Tb3Cu4Si4 (Immm): theory against experiment

Volume: experiment: 16.72 Å³/atom (diffraction) | calculated: DFT-r2SCAN 16.79 Å³/atom